- K2AgP [Cmcm]: r²SCAN+rVV10 volume per atom 27.4 Å³/atom; vs expt.: volume = 28.14 Å³/atom (diffraction)
- NbCoGeH [P4/nmm]: r2SCAN volume per atom 11.1 Å³/atom
- Pr5Si3O9N3 [P6_3/m]: r2SCAN volume per atom 15.1 Å³/atom
- Sr2FeHfO6 [I-4c2]: r²SCAN+U volume per atom 12.6 Å³/atom
- Sr3PrMn4O12 [Amm2]: r2SCAN volume per atom 11.1 Å³/atom
- Rb3Mg2HgBi3 [Pmmn]: r²SCAN+rVV10 volume per atom 35.1 Å³/atom
- SrHg2InTe4 [P222]: r2SCAN volume per atom 33.9 Å³/atom
- SrNi2GeP [P4/nmm]: r2SCAN volume per atom 16.9 Å³/atom
- Lu3BiPd2N3 [P4/mmm]: PBE volume per atom 15.5 Å³/atom
- Na2ZnO2 [P2_1/c]: r2SCAN volume per atom 12.9 Å³/atom
- NaCaN [P4_2/mmc]: r2SCAN volume per atom 18.5 Å³/atom
- LuRuCdH6 [F-43m]: PBEsol volume per atom 8.7 Å³/atom
- Na2MgGeO4 [Pc]: r2SCAN volume per atom 13.3 Å³/atom
- GdAu2Sn [Fm-3m]: r2SCAN volume per atom 21.8 Å³/atom
- K2NaCuCl6 [P2_1/c]: r²SCAN+rVV10 volume per atom 24.2 Å³/atom
- ScRh3B2 [P6/mmm]: PBE volume per atom 12.7 Å³/atom